Formula  Space group  Case  Functional  Remark  Result  expt.
trigonal ordered Sn₀.₁₂₅Si₀.₈₇₅C  P3m1  +1.5% [112̄0] uniaxial strain  GFN1-xTB (tight binding)  -  volume 11.6 Å³/atom  -
GaB4P5  Cm  -  PBE+D3(BJ)  doubtful  hole mass (harmonic mean over directions) 0.349 m_e  -
tetragonal SnCuCaO₄  I4mm  -  MACE-MPA-0 (machine-learned potential)  -  volume 12.2 Å³/atom  -
D022 titanium trialuminide  I4/mmm  -  DFT-LDA  -  volume 15.1 Å³/atom  -
cubic lanthanum arsenide (LaAs)  F4̄3m  at p = 1 GPa  GGA-PBEsol  -  volume 37.2 Å³/atom  LaAs (Fm-3m) at ambient pressure: volume 28.72 Å³/atom (diffraction)
trigonal HgNiAsBr  P3m1  -  GGA-PBEsol  -  energy of formation -0.16 eV/atom  -
monoclinic In₂Ga₂SbBi₃  Pm  -1.2% equibiaxial strain in (001)  GGA-PBEsol  -  lattice constant a 4.693 Å; lattice constant b 4.731 Å; lattice constant c 9.677 Å; density 8.638 g/cm³; mean distance to the nearest neighbour 2.962 Å; shortest distance from Ga to its first shell of neighbours 2.895 Å  -
orthorhombic Al₉HfTaTi  Fmm2  -  PET-OMat-S (machine-learned potential)  -  bulk modulus 114 GPa  -
orthorhombic TaScGe₄  F222  +1.6% [100] uniaxial strain  r2SCAN meta-GGA  -  computed band gap 0.00 eV  -
cubic BiLiPd₂  Pm3̄m  -  GGA-PBE  doubtful: it includes the strain energy of another functional's geometry  energy relative to the Fm-3m order 76.46 meV/atom  -
NaMnBi  P4/nmm  +1.5% biaxial strain in the (110) plane, other dimensions held  vdW-DF-cx  -  net moment 0.00 μB/atom  -
trigonal Co₉NbTa₂  P3̄m1  at p = 2.5 GPa  r2SCAN meta-GGA  -  volume 11.6 Å³/atom  -